DFT results

| formula | space group | method | volume [Å³/atom] | experimental value |
|---|---|---|---|---|
| beta-B2O3 | Cmc21 | HSE | 7.4 | B2O3 (P3121): volume 9.05 Å³/atom (diffraction) |
| Sc<sub>2</sub>Mg<sub>2</sub>Pt<sub>3</sub> | I4/mmm, no. 139 | r²SCAN | 17.3 | - |
| Rb<sub>2</sub>TlPt<sub>3</sub>Ir<sub>3</sub>B<sub>7</sub>N<sub>7</sub>Te<sub>12</sub> | P3, no. 143 | r2SCAN+rVV10 | 22.9 | - |
| Al<sub>4</sub>RhF<sub>15</sub> | R-3c, no. 167 | r²SCAN | 10.8 | - |
| Cu<sub>2</sub>Ti<sub>2</sub>O<sub>5</sub> | P-1, no. 2 | r²SCAN | 15.7 | - |
| Ta<sub>4</sub>W<sub>2</sub>Re<sub>2</sub>O<sub>23</sub> | R32, no. 155 | r2SCAN+rVV10 | 13.9 | - |
| VBO4 | I-4 | r2SCAN+U | 13.9 | - |
| Nb<sub>2</sub>CoOsSn<sub>2</sub> | I-42d, no. 122 | GGA-PBEsol | 18.5 | - |
| HfGeO<sub>4</sub> | I4<sub>1</sub>/a, no. 88 | r2SCAN+rVV10 | 10.3 | volume 10.34 Å³/atom (diffraction) |
| ScAl3N4 | Amm2 | HSE | 11.4 | - |
| Cu9Mg2GaSn4Te16 | P-42m | r2SCAN+rVV10 | 28.8 | - |
| Ba<sub>2</sub>AsCl | R-3m, no. 166 | HSE06+D3 | 34.7 | - |
| Ti<sub>3</sub>S | Cmcm, no. 63 | r²SCAN | 15.0 | - |
| Hf<sub>3</sub>VC<sub>4</sub> | C2/m, no. 12 | r²SCAN | 11.6 | - |
| WSi<sub>2</sub>N<sub>4</sub> | R3m, no. 160 | r2SCAN+rVV10 | 10.3 | - |
| Ti<sub>9</sub>Be<sub>4</sub>C<sub>9</sub> | R-3m, no. 166 | r²SCAN | 9.3 | - |
| Fe<sub>3</sub>Co<sub>4</sub>Ge | P4/mmm, no. 123 | r²SCAN | 11.6 | - |
| CsCuSc<sub>2</sub>S<sub>4</sub> | P2/m, no. 10 | r2SCAN+rVV10 | 21.6 | - |
| Ta<sub>5</sub>Mo<sub>2</sub>C<sub>8</sub> | I4/mmm, no. 139 | r²SCAN | 11.4 | - |
| SrLaMnAlO<sub>6</sub> | P6<sub>3</sub>/mmc, no. 194 | r2SCAN+rVV10 | 11.0 | - |
| Hf<sub>2</sub>HTe | P4/nmm, no. 129 | r²SCAN | 18.7 | - |
| RbCd<sub>26</sub>S<sub>26</sub>F | Fm-3m, no. 225 | r2SCANh | 20.4 | - |
| Sc<sub>2</sub>TiTa<sub>2</sub>S | P4/nmm, no. 129 | GGA-PBEsol | 18.5 | - |
| SrNdGaO<sub>4</sub> | Aem2, no. 39 | r²SCAN | 13.0 | - |
| FeAuSe2 | Pna21 | r²SCAN | 23.7 | - |
| PtMoO<sub>4</sub> | I-4, no. 82 | r2SCANh | 15.8 | - |
| Ta18N17 | P-6m2 | r²SCAN | 11.1 | - |
| NaLi<sub>2</sub>SF | P3m1, no. 156 | r2SCAN+rVV10 | 14.5 | - |
| IrPSe | P2<sub>1</sub>3, no. 198 | r2SCAN+rVV10 | 16.4 | - |
| Ag<sub>2</sub>MgSnTe<sub>4</sub> | I-42m, no. 121 | r2SCAN+rVV10 | 33.1 | - |
| Ca<sub>3</sub>SnO | P6<sub>3</sub>/mmc, no. 194 | HSE | 23.1 | Ca3SnO (Pm-3m): volume 22.59 Å³/atom (diffraction) |
| AgAu<sub>3</sub>Sc<sub>4</sub>O<sub>8</sub> | R-3m, no. 166 | HSE | 13.8 | - |